Simulation summary

| crystal | space group | case | functional | remark | result | measured |
|---|---|---|---|---|---|---|
| Cd4Mg2S3Se3 | P-3m1 | - | PBE+D2 | doubtful | DOS within ~0.4 eV of E_F 0.082 states/eV per atom | - |
| Zn4MgCdO6 | R3 | - | PBEsol | - | electron band mass 0.16 m_0 | - |
| Lu2PBi | R-3m | (11-20) surface, 6.0 Å film | PBEsol | - | work function Φ 4.07 eV | - |
| ZnSiO3 | C2/m | neutral O vacancy (VO) (site 3 of 3), 30 atoms per supercell | PBEsol | doubtful: the result may have an error that comes from the set-up or the analysis | mean outward displacement of first-shell atoms from the defect site -0.199 angstrom | - |
| SnSiO4 | I4_1md | - | PBE | - | calculated band gap E_g 2.40 eV | - |
| NiAs-type NiBi | P63/mmc | (10-10) surface, 14.5 Å film | PBE | - | specific surface energy 0.66 J m-2 | - |
| Pt | Fm-3m | (111) surface, 6.8 Å film | PBE | doubtful: it includes the strain energy of another functional's geometry | specific surface energy 1.44 J m-2 | Pt (Fm-3m): mean surface energy = 2.28 J/m² (solid at melting point) |
| Ga2NAs | P3m1 | - | PBE | - | heat of formation -0.05 eV atom⁻¹ | - |
| rock-salt HoS | - | (110) surface plane, film thickness 3.9 Å | PBEsol | doubtful | DOS within ~0.2 eV of E_F 8.918 states/eV per atom | - |
| 3R-MoS2 | R3m | sheet, 2 layers | PBE+D3(BJ) | - | cleavage energy 0.55 J m-2 | - |
| SiO2 | - | (0001)-oriented film, ca. 9 Å thick | revTPSS | - | electron affinity χ 4.45 eV | - |
| VTaC2 | P4/mmm | (110) surface plane, film thickness 4.4 Å | PBEsol | - | DOS within ~0.2 eV of E_F 0.450 states/eV per atom | - |
| xenotime YPO4 | I41/amd | - | PBEsol | - | average volume per atom 11.9 A^3/atom | volume = 11.94 Å³/atom (diffraction) |
| Sn2CuAgNi4 | R-3m | - | PBEsol | - | DOS within ~0.4 eV of E_F 0.518 states/eV per atom | - |
| w-BN | P6_3mc | (11-20) surface plane, film thickness 8.9 Å | PBEsol | - | average nearest-neighbour interatomic distance 1.507 angstrom; distance between the top and bottom atomic planes of the slab 7.545 angstrom; closest atom–atom distance 1.414 angstrom | - |
| Cu2MnNiAs2 | P21/m | Sb substituting for As (9-fold site), 12.5% Sb | LDA | - | DOS within ~0.4 eV of E_F 0.484 states/eV per atom; degree of spin polarisation around E_F 4.16 %; total spin magnetic moment of the cell 13.95 μ_B; largest on-site spin moment 3.818 μ_B | - |
| Zn5S2Se2Te | Imm2 | (100) surface plane, film thickness 6.0 Å | PBEsol | - | specific surface energy 0.44 J m-2 | - |
| HfCaNP | R3m | (11-20) surface plane, film thickness 3.5 Å | PET-OMat-S (machine-learned potential) | - | specific surface energy 0.72 J m-2 | - |
| chalcopyrite CdGeAs2 | - | - | HSE06 | doubtful: the step to a band edge, which was taken from another method's bands, may not hold here | calculated band gap E_g 0.00 eV | band gap = 0.53 eV |
| Pt2GeSi | Pmma | (100) surface plane, film thickness 7.5 Å | WC | - | DOS within ~0.2 eV of E_F 0.284 states/eV per atom | - |
| Cd4SrBaP4 | C2/m | neutral interstitial Ba (Ba_i), 30-atom supercell, elemental reference states | r2SCAN | - | E_f 1.42 eV | - |
| In3PAsSb | Cm | - | PET-MAD-S 1.6 (machine-learned potential) | - | incompressibility 54 GPa | - |
| Cd4SnSiO8 | F-43m | - | PBEsol | - | heat of formation -1.51 eV atom⁻¹ | - |
| NaO | P-62m | - | PBEsol0 | - | calculated band gap E_g 4.61 eV | - |